DFT results

When In$_{2}$Au$_{2}$AgNi in P3m1, trigonal is calculated with HSE06, the calculated energy gap is 0.0 eV.
When CrGd$_{2}$O$_{6}$ in I$\bar{4}$2m, tetragonal (with the lattice vectors of Gd$_{2}$MoO$_{6}$) is calculated with HSE06, the calculated energy gap is 3.5 eV.
When Cu$_{21}$Ir$_{2}$Al in P2/m, monoclinic is calculated with HSE06, the calculated energy gap is 0.0 eV.
We ran revTPSS on Fe$_{4}$Si$_{3}$Ge$_{3}$ in C222, orthorhombic (uniaxial strain ε = +1.5% along [001]) and found that its calculated energy gap is 0.2 eV.
When Hf2ZrNbS8 in P3m1 (+1.6% uniaxial strain along [1-100]) is calculated with HSE06+D3(BJ), the calculated energy gap is 0.0 eV.
When Ge$_{2}$SeTe in P2$_{1}$/m, monoclinic (+2.25% [100]/[010] shear strain) is calculated with GW (G0W0 from PBE) (remark: doubtful: the step to a band edge, which was taken from another method's bands, may not hold here), the calculated energy gap is 0.4 eV.
We ran PBEsol on Nb$_{2}$SeS in Pmm2, orthorhombic (Pmm2-ordered, unlike-pair fraction 50%) and found that its calculated energy gap is 0.0 eV.
We ran HSE06 on FrCu3S2 in P-3m1 and found that its calculated energy gap is 2.9 eV.
We ran WC on AgPt$_{2}$PdO$_{6}$ in Cmmm, orthorhombic ((001)-plane biaxial strain: +2.4%) and found that its calculated energy gap is 0.0 eV.
We ran HSE06 on dibromogermane in C2/m, monoclinic and found that its calculated energy gap is 3.1 eV.
When La2BiTe in Cmme (-0.75% biaxial strain in the (001) plane) is calculated with PBEsol, the calculated energy gap is 0.0 eV.
When AlCr$_{3}$ZnMnSe$_{8}$ in R3m, rhombohedral is calculated with HSE06, the calculated energy gap is 1.3 eV.
When Al$_{8}$PtCoMo$_{2}$ in R3, rhombohedral (-4.5% biaxial strain in (10$\bar{1}$0), no Poisson relaxation) is calculated with vdW-DF-cx, the calculated energy gap is 0.0 eV.
We ran r2SCAN on cubic perovskite NbBaO$_{3}$ in Pm$\bar{3}$m, cubic and found that its calculated energy gap is 0.0 eV.
We ran TPSSh on Ga2B2P3Sb in R3m and found that its calculated energy gap is 1.2 eV.
When Ga$_{2}$BaB$_{2}$Se$_{7}$ in R32, rhombohedral is calculated with HSE06, the calculated energy gap is 2.1 eV.
We ran HISS on Mo$_{2}$VRuN$_{2}$ in Amm2, orthorhombic and found that its calculated energy gap is 0.0 eV.
Experiment gives Ga2Te5 (I4/m) a smallest direct gap of 1.36 eV (film, optical absorption corrected for scattering). When digallium pentatelluride in Cmc2$_{1}$, orthorhombic (uniaxial strain ε = +1.6% along [100]) is calculated with evGW@r²SCAN, the calculated energy gap is 1.5 eV.
When Mo3NP in Cmcm (on the lattice of Cr3NP) is calculated with r2SCAN, the calculated energy gap is 0.0 eV.
We ran HSE06 on In$_{3}$AgFe$_{2}$ in P4/mmm, tetragonal (remark: doubtful: it relaxed to a cell whose proportions differ from the given one's by over 8%) and found that its calculated energy gap is 0.0 eV.
We ran HSE06+D3(BJ) on Lu$_{2}$GeBr$_{2}$ in P$\bar{3}$m1, trigonal and found that its calculated energy gap is 0.5 eV.
We ran HISS on HfNbS4 in P-3m1 (+2.4% uniaxial strain along [1-100]) and found that its calculated energy gap is 0.0 eV.
We ran HSE06 on HgMgTe$_{2}$ in Pmn2$_{1}$, orthorhombic and found that its calculated energy gap is 1.3 eV.
We ran r2SCAN on Ga$_{3}$AlAu$_{2}$Cu$_{2}$Ta$_{16}$ in I422, tetragonal and found that its calculated energy gap is 0.0 eV.
We ran SCAN on MgSiS$_{3}$ in C2/c, monoclinic and found that its calculated energy gap is 2.5 eV.
When YBaSb in I4/mmm, tetragonal is calculated with PBEsol, the calculated energy gap is 0.0 eV.
We ran PBEsol on NiPtF6 in R-3 and found that its calculated energy gap is 1.0 eV.
We ran HSE06 on Mg$_{3}$CdS$_{3}$Te in R3m, rhombohedral and found that its calculated energy gap is 2.5 eV.
We ran HLE16 on LiCuZnHfS4 in P222 (+1% uniaxial strain along [010]) and found that its calculated energy gap is 1.9 eV.
We ran DD-r²SCANH on Ga$_{2}$BaSe$_{4}$ in Cccm, orthorhombic ((010)-plane biaxial strain: +2.25%) and found that its calculated energy gap is 3.2 eV.
When WSiC$_{2}$ in R3m, rhombohedral (uniaxial strain ε = +0.8% along [1$\bar{1}$00]) is calculated with LDA, the calculated energy gap is 0.0 eV.
We ran HSEsol on AlNb$_{3}$N in Cmcm, orthorhombic (with the lattice vectors of Nb$_{3}$GaN) and found that its calculated energy gap is 0.0 eV.